Computed values

compound; space group; case; method; remark; result; experimental value
Mo1 Se2 Te2 W1; P3m1; point defect V_{Mo}×, calculated in a cell of 24 atoms; vdW-DF2; -; calculated gap between filled and empty levels 0.000 eV; -
PtCoOSe; R3m; (11-20) surface, 7.7 Å film; PET-MAD-S 1.6 (machine-learned potential); -; surface energy 0.7 J/m²; -
Cs1 Na1 Se1; F4̄3m; -; PBEsol+D3; -; volume 38 Å³ per atom; Cs1 Na1 Se1 (P4/nmm): volume 33.56 Å³/atom (diffraction)
ordered CdSe₀.₅Te₀.₅; P3m1; -; LDA; doubtful: the gap is so narrow that the bands may be crossed or inverted; calculated band gap 0.1 eV; -
Mg1 S1 Se4 Zn4; R3m; point defect V_{Se}× (site 3 of 4), pure-element reservoirs, 30-atom supercell; PBEsol; -; defect formation energy 3.5 eV; -
ordered HfS₁.₅Se₀.₅; -; point defect V_{S}× (site 1 of 3) in a sheet, calculated in a cell of 36 atoms; LDA; doubtful: the moment doesn't fit the electron count, so bands are partly filled on this k-mesh; "net spin moment of the cell 0.755 μB; largest spin moment on one atom 0.058 μB"; -
boron nitride; P6̄m2; 2D form, 3 ML; HSE06; -; ionization potential 6.6 eV; -
thoria; I4/mmm; point defect Cl_{O}, -2% (001) epitaxial strain, dopant fraction 1/16; PBEsol; -; substitution energy 7.1 eV; -
Cu2InAlO4; P-3m1; (10-10) surface, 5.4 Å film; PBE; -; "mean distance to the nearest neighbour 1.883 Å; distance between the film's outermost nuclei 4.950 Å; shortest distance between two atoms 1.845 Å"; -
Ni1 Si2 Ti1; Pmn2₁; (100) face, 7.6 Å slab; PBE; -; density of states within about 0.2 eV of the Fermi level 0.465 states/eV per atom; -
SrSnP; P4/nmm; (100) surface, 8.6 Å film; LDA; doubtful: it includes the strain energy of another functional's geometry; surface energy 0.9 J/m²; -
silicon dioxide; -; slab cut parallel to the (110) plane, approx. thickness 12 Å, S instead of the outermost O; PBE; -; "mean distance to the nearest neighbour 1.795 Å; height between the outermost atoms 12.62 Å; distance from a replaced site to the nearest atom of the rest of the film 2.092 Å"; -
Se3 Te1 Ti1 Zr1; Pm; 2D form, 3 ML; PBE+D3(BJ); -; cleavage energy 0.5 J/m²; -
Ge1 O8 Si1 Sn2; Pm; -; PBE; -; "hole mass (harmonic mean over directions) 1.896 m_e; energy of mixing from SnSiO4 and SnGeO4 in the Pmn21 structure 3.805 meV/atom"; -
Bi2 Li1; Cmcm; -; rVV10; doubtful: it includes the strain energy of another functional's geometry; energy of formation -0.1 eV per atom; -
ordered Zr₀.₂₅Ti₀.₇₅N; Pm3̄m; point defect Zr_{Ti}×, calculated in a cell of 32 atoms; r2SCAN; -; "mean outward shift of the defect site's first shell of neighbours 0.051 Å; largest shift of a host atom 0.051 Å"; -
ordered Ge₀.₅Si₀.₅O₂; C2; (001) face, 19.0 Å slab; HSE06@PBE; -; ionization potential 9.5 eV; -
antifluorite potassium sulphide; -; (111) face, 12.7 Å slab; HSE06@PBE; -; calculated band gap 3.0 eV; -
Ba2 O6 Sc1 Ta1; Amm2; -; RPBE; -; mean electronic relative permittivity 4.856; -
As2 Ga3 P1; P3m1; -; rev-vdW-DF2; -; "calculated widest gap near the Fermi level 0.312 eV; calculated gap between filled and empty levels 0.312 eV"; -
germanium; -; (110) face, 4.0 Å film with H-terminated surfaces; PBE; -; calculated smallest direct gap 2.049 eV; -
Ga2 In1 Sb3; Cm; (010) face, 20.2 Å slab; PBE; -; electron affinity 4.2 eV; -
Co1 Ir1 Ru1; P3m1; point defect Ru_{Co}×, calculated in a cell of 27 atoms; LDA; -; "density of states within about 0.4 eV of the Fermi level 1.251 states/eV per atom; spin polarisation near the Fermi level -1.31 %; largest spin moment on one atom 0.710 μB"; -
Co1 Fe2 Ni1; P6̄m2; -; PET-OMat-S (machine-learned potential); -; volume 11 Å³ per atom; -